Calculated properties

* Y2Pt4InGa (P-3m1): r2SCAN meta-GGA density of states N(E) averaged over approximately EF ± 0.2 eV 0.496 states/eV per atom
* MgRh2PtB (P4/mmm), neutral rhodium vacancy, 30-atom cell: r²SCAN+D3(BJ) density of states N(E) averaged over approximately EF ± 0.4 eV 0.571 states/eV per atom
* BaSr2Sc2O6 (I4/mmm), strontium-site bismuth, 1 in 6: r²SCAN+D3(BJ) (remark: doubtful: it includes the strain energy of another functional's geometry) substitution energy E_sub 5.67 eV
* Co4Ni5(001) slab (I4/mmm), 6.9 Å film: HSE06 hybrid DFT calculated E_gap 0.00 eV
* Cs2NH5(010) slab (Cm), 6.6 Å film: HSE06 hybrid DFT calculated minimum direct energy gap 3.324 eV
* Ac2Cu2O5 (C2/m): MACE-MPA-0 (machine-learned potential) minimum optical phonon frequency ω_min at the Γ point (imaginary modes negative) 68.16 cm-1
* Ba2UCuO6(100) slab (I4/m), 8.5 Å film: HISS (remark: doubtful: the result may have an error that comes from the set-up or the analysis) maximum spin magnetic moment on a single atom 0.659 μB
* Sc5HfN6(010) slab (C2/m), 9.5 Å film: DFT (PBEsol) surface energy per unit area 2.85 J m⁻²
* Cs3RhF6 (R-3), neutral rhodium interstitial, 30-atom cell: DD-r²SCANH calculated width of the largest electronic gap close to EF 3.500 eV, calculated ε(lowest unoccupied) − ε(highest occupied) 3.500 eV, total spin moment per cell 1 μB, maximum spin magnetic moment on a single atom 1.011 μB
* Ti2Al, (010) surface slab, about 9 Å thick, with Ga for the outermost Al: DFT (PBEsol) density of states N(E) averaged over approximately EF ± 0.2 eV 1.144 states/eV per atom, spin polarization near the Fermi level -0.30 %, maximum spin magnetic moment on a single atom 0.227 μB
* Ca2Al2O5 (Fmmm), In substituting for Al (4-fold site), 1 in 8: DFT (PBEsol) substitution energy E_sub 4.37 eV
* HfTaTi2Se8 (Cm), neutral interstitial hydrogen, 36-atom cell: rVV10 density of states N(E) averaged over approximately EF ± 0.4 eV 0.441 states/eV per atom
* Ag4Te3SeS2 (Cm): r2SCAN meta-GGA density ρ 6.055 g/cc, mean nearest-neighbour distance 2.524 Å, unit-cell edge length a 16.95 Å, lattice constant b 4.260 Å, c 7.275 Å, interaxial angle β in the conventional cell 92.12 °
* PbSn3SeS3 (Cm): rev-vdW-DF2 average electron effective mass 0.22 mₑ
* FeTa2S6 (C2/m), free-standing 2D crystal, 1 layer: HSE06 hybrid DFT (remark: doubtful) calculated E_gap 0.40 eV
* Sc4SiTe3 (I4/mmm), tellurium-site phosphorus (site 1 of 2), 1 in 15: r²SCAN+rVV10 density of states N(E) averaged over approximately EF ± 0.4 eV 0.419 states/eV per atom
* In2Al2N3P (Pm), neutral In-on-P antisite, 32-atom cell: DFT (PBEsol) density of states N(E) averaged over approximately EF ± 0.4 eV 0.074 states/eV per atom
* Zr2NiSi2 (C2/m): PET-OMat-S (machine-learned potential) minimum optical phonon frequency ω_min at the Γ point (imaginary modes negative) 116.6 cm-1
* Sn5S2Se8 (C2/m), free-standing 2D crystal, 2 layers: r²SCAN+D3(BJ) ionization potential (IP) 6.35 eV
* Ca2ZnN2 (I4/mmm), zinc-site copper, 1 in 5: DFT-LDA (remark: doubtful: it includes the strain energy of another functional's geometry) substitution energy E_sub 0.72 eV
* HfMo11Ge4 (C2), middle pair: r²SCAN+SOC (remark: doubtful: it includes the strain energy of another functional's geometry) pair binding energy (negative = bound) 0.199 eV
* chalcopyrite CuAlSe2 (I-42d): HSE06 hybrid DFT mean atomic volume 21.8 Å³/atom [measured: volume 21.54 Å³/atom (diffraction)]
* Sc7Co2S2(010) slab (Imm2), 6.8 Å film: r²SCAN+rVV10 work function φ 4.03 eV
* Ti3B4(100) slab (Immm), 6.0 Å film: MS-PBEl density of states N(E) averaged over approximately EF ± 0.2 eV 0.526 states/eV per atom